Calculated properties

DFT-PBEsol predicts that CuAu-I Ga0.5Al0.5As has a mean atomic volume of 22.8 Å³/atom.
DFT-PBE gives ZnMg2O3 (C2/m) (-0.75% biaxial strain in the (001) plane) a mean atomic volume of 9.7 Å³/atom.
DFT-PBE predicts that titanium(IV) oxide (TiO2) (P41212) (at 4.5 GPa) has a mean atomic volume of 14.7 Å³/atom. Experimentally, TiO2 (P42/mnm) at ambient pressure has a volume of 10.39 Å³/atom (diffraction).
DFT-PBEsol gives Ta2SrBa3O9 (P-3m1) (-1% biaxial strain in the (11-20) plane) a mean atomic volume of 15.3 Å³/atom. Experimentally, unstrained Ta2SrBa3O9 (P63/mmc) has a volume of 16.34 Å³/atom (diffraction).
PBE+D3(BJ) gives Bi3SbTe6 (R3m) (+1% biaxial strain in the (001) plane) a mean atomic volume of 33.4 Å³/atom.
MACE-MPA-0 (machine-learned potential) predicts that manganese metatitanate-II has a mean atomic volume of 11.5 Å³/atom. As measured, MnTiO3 (R-3) has a volume of 10.89 Å³/atom (diffraction).
DFT-PBEsol predicts that manganese mononitride (MnN) (I4/mmm) has a mean atomic volume of 8.5 Å³/atom.
PBE+D3(BJ) gives SnVSe4 (P3m1) a mean atomic volume of 22.6 Å³/atom.
DFT-PBE gives GaLi3K2O4 (P21/c) (+0.8% biaxial strain in the (001) plane) a mean atomic volume of 12.9 Å³/atom.
PET-OMat-S (machine-learned potential) gives RbLaS2 (R-3m) (-2% biaxial strain in the (0001) plane) a mean atomic volume of 30.3 Å³/atom. When unstrained RbLaS2 (R-3m) is measured, the volume is 30.54 Å³/atom (293 K, diffraction).
PBE+D3(BJ) predicts that H2TaNbS6 (R3) has a mean atomic volume of 16.1 Å³/atom.
DFT (r2SCAN) gives rock-salt YP (Fm-3m) a mean atomic volume of 22.9 Å³/atom. When YP (Fm-3m) is measured, the volume is 22.69 Å³/atom (diffraction).
DFT (LDA) gives AlWTiC (P63mc) a mean atomic volume of 12.9 Å³/atom.
DFT-PBEsol predicts that CdMn5Te (P4/mmm) has a mean atomic volume of 15.6 Å³/atom.
optB88-vdW gives ordered Sn0.5Ge0.25Si0.25 (Pmm2) a mean atomic volume of 29.3 Å³/atom.
SevenNet-l3i5 (machine-learned potential) gives AlBi3O6 (R3) a mean atomic volume of 14.5 Å³/atom.
PET-OMat-S (machine-learned potential) predicts that Mo2GaC MAX phase (P63/mmc) (+0.75% biaxial strain in the (0001) plane) has a mean atomic volume of 13.6 Å³/atom.
DFT-PBEsol gives TeMoO6 (P4/mbm) a mean atomic volume of 13.0 Å³/atom.
PET-MAD-S 1.6 (machine-learned potential) gives Ba8NBi4F (C2/m) (+0.5% uniaxial strain along [001]) a mean atomic volume of 38.6 Å³/atom.
PET-MAD-S 1.6 (machine-learned potential) gives ZrHf2O6 (P-3m1) (at 2.5 GPa) a mean atomic volume of 10.7 Å³/atom.
rVV10 predicts that HfPtPbO4 (I4mm) has a mean atomic volume of 14.7 Å³/atom.
DFT-PBEsol gives TiSiC2 (P63mc) a mean atomic volume of 11.5 Å³/atom.
PET-MAD-S 1.6 (machine-learned potential) gives Al2CuAg (P-6m2) (-1.5% biaxial strain in the (0001) plane) a mean atomic volume of 14.7 Å³/atom.
GFN1-xTB (tight binding) gives ordered Sn0.25Si0.75 (P3m1) (at 3 GPa) a mean atomic volume of 23.3 Å³/atom.
DFT-PBE predicts that GeSn2N4 (P21/m) (+3% biaxial strain in the (001) plane) has a mean atomic volume of 16.1 Å³/atom.
DFT-PBE predicts that PtNiAl3 (P3m1) (+0.8% uniaxial strain along [1-100]) has a mean atomic volume of 15.2 Å³/atom.
MEAM (force field) gives fcc Ir (Fm-3m) (+1.5% biaxial strain in the (111) plane) a mean atomic volume of 14.5 Å³/atom. When unstrained Ir (Fm-3m) is measured, the volume is 14.15 Å³/atom (diffraction).
DFT-PBE predicts that A15 GaMo3 (Pm-3n) has a mean atomic volume of 15.3 Å³/atom. As measured, it has a volume of 15.05 Å³/atom (45 K, diffraction).
DFT-PBEsol predicts that ZrSi5C3Ge3 (P3m1) has a mean atomic volume of 14.7 Å³/atom.
MACE-MPA-0 (machine-learned potential) predicts that IrRhPd2 (C2/m) (-1% uniaxial strain along [001]) has a mean atomic volume of 14.6 Å³/atom.
SevenNet-0 (machine-learned potential) predicts that Y2MgGe2 (P4/mbm) has a mean atomic volume of 22.7 Å³/atom.
SevenNet-l3i5 (machine-learned potential) gives AlY6N7 (C2/m) a mean atomic volume of 14.1 Å³/atom.